Computed values

orthorhombic thallium iodide / revPBE / volume per atom: 44 Å3/atom [experiment: volume 38.86 Å³/atom (diffraction)]